Calculated properties

[hybrid DFT (HSE06)] C5H12S4 in I-4: calculated smallest direct gap = 5.617 eV
[HSE06@PBE] KCdCO3H in P-6m2: calculated smallest direct gap = 3.053 eV
[evGW0@r2SCAN] C6H4ClNO in P21: calculated smallest direct gap = 2.619 eV
[DFT-PBEsol] ordered Mg0.25Zn0.75S in P3m1: calculated smallest direct gap = 2.219 eV; vs experimental value: Mg0.25Zn0.75S (alloy, P63mc): band gap 3.95 eV (film, 300 K, optical transmission)
[DFT (r2SCAN)] Pb2CdSnS4 in P4mm, +1.5% biaxial strain in the (001) plane, other dimensions held (remark: doubtful: the gap is so narrow that the bands may be crossed or inverted): calculated smallest direct gap = 0.242 eV
[hybrid DFT (HSE06)] In4GaAsSb4 in Imm2: calculated smallest direct gap = 0.180 eV
[HSE06+D3] C4H3FeO4P in Cc: calculated smallest direct gap = 4.865 eV
[HSE06+D3(BJ)] C16H11ClO in P1: calculated smallest direct gap = 3.048 eV, harmonic average of the effective mass of holes over crystal directions = 2.583 m₀